Simulation summary

At the r²SCAN+rVV10 level, Pd2MgSb (Fm-3m, #225) shows an elongation of the equilibrium shape of 1, a flatness of the equilibrium shape of 1, a mean surface energy of the equilibrium shape of 1.028 J/m², a formation energy of a 5 nm particle of -0.453 eV per atom and a sphericity of the equilibrium shape of 0.93.
At the r²SCAN level, CoZr3 (P-3m1, #164) shows a formation energy of 0.1 eV/atom.
At the r²SCAN+rVV10 level, GaTlF6 (R-3, #148) shows a bulk modulus of 43 GPa.
According to r²SCAN, MgP2 (P4_12_12, #92) has a shear modulus of 25 GPa and a Young's modulus of 65 GPa.
At the r²SCAN level, the pyrochlore Ti2Lu2O7 (111) surface shows a surface energy of 1.3 J/m2.
At the r²SCAN level, the ScSbS3 (001) surface (P2_1/m, #11) shows a surface energy of 0.0 J/m2.
At the r²SCAN-L level, BaSiO3 (P212121) (element: Si) shows a change of ²⁹Si's mean shielding with volume of 0.40 ppm per % and a largest span of ²⁹Si's shielding of 108 ppm.
At the r²SCAN level, Nb2Cr2C3 (C2/m) shows a formation energy of -0.4 eV/atom.
According to r²SCAN, the Ni2CuO4 (001) surface (I4_1/amd, #141) has a work function of 5.3 eV.
According to a learned potential, on slabs that it relaxed and DFT didn't, hexagonal ZrO (P-62m, #189) has a mean surface energy of the equilibrium shape, from slabs that a learned potential relaxed and DFT didn't of 1.923 J/m², a share of the equilibrium shape on its main form of face, from slabs that a learned potential relaxed and DFT didn't of 56 %, a flatness of the equilibrium shape, from slabs that a learned potential relaxed and DFT didn't of 1.1, an elongation of the equilibrium shape, from slabs that a learned potential relaxed and DFT didn't of 1 and a sphericity of the equilibrium shape, from slabs that a learned potential relaxed and DFT didn't of 0.93.
At the r²SCAN+rVV10 level, the C12N2F10 (111) surface (C2/c, #15) shows a surface energy of 0.1 J/m2.
According to r²SCAN, neutral Vac_La in ZrLa2S5 (Pnma, #62) (lanthanum chemical potential at its upper limit) has a formation energy of 8.1 eV.
According to r²SCAN+rVV10, InGeSe3 (P-31m, #162) has a magnetic moment of 0.0 μB/atom.
At the r²SCAN+rVV10 level, the InSb2Se (20-1) surface (P-1, #2) shows a surface energy of 0.1 J/m2.
According to r²SCAN, V3Si (P4_2/n, #86) has a shear modulus of 52 GPa and a Young's modulus of 143 GPa. As measured, V3Si (Pm-3n) has a Young's modulus of 213 GPa (ultrasonic).
According to the study of doping limits (r²SCAN, against HSE06's band edges), Nb4MgO10 (P1, #1) has a n-type doping limit below the conduction-band bottom of 0.25 eV and a p-type doping limit above the valence-band top of 0.49 eV.
According to r²SCAN, In2Mg3O6 (Pmc2_1, #26) has a density of 5.49 g/cm³, an energy above competing phases of 116 meV/atom and a cohesive energy of 4.80 eV/atom.
At the RPBE level, the L12 InPt3 (111) surface (Pm-3m, #221) (remark: on (111), nearest to Pt) shows a barrier to splitting gaseous H2 in RPBE of 0.17 eV and a transition-state energy for splitting H2 in RPBE of 0.17 eV.
According to r²SCAN, Ti3HfAs2 (I4mm, #107) has a density of 7.86 g/cm³, an energy above competing phases of 16 meV/atom, a cohesive energy of 5.31 eV/atom and a states at Fermi level of 0.50 per eV per atom.
According to r²SCAN, LuMoO4 (P-1) (no spin) has a density of 7.42 g/cm³ and a cohesive energy of 6.38 eV/atom.
At the HSE06 level, TiDyO3Cl (C2/m, #12) shows a density of 5.46 g/cm³ and an energy above competing phases of -16 meV/atom.
According to the study of doping limits (r²SCAN+rVV10, against HSE06's band edges), MoTeSe (P6_3mc, #186) has a n-type doping limit below the conduction-band bottom of -0.89 eV.
At the a Pourbaix diagram (r²SCAN, with tabulated energies of ions and oxides) level, RuMgLa2O6 (R-3, #148) (pH: 7) shows a driving force to decompose in water at pH 7 and 1.23 V of 0.21 eV per atom, a share of its atoms other than O and H that dissolve or leave as gas at pH 7 and 1.23 V of 75 % and a volume of the solids with oxygen that it turns into at pH 7 and 1.23 V, over its own of 0.3.
At the HSE06 level, AlGaSr3P4 (C2, #5) shows a theoretical band gap of 1.9 eV.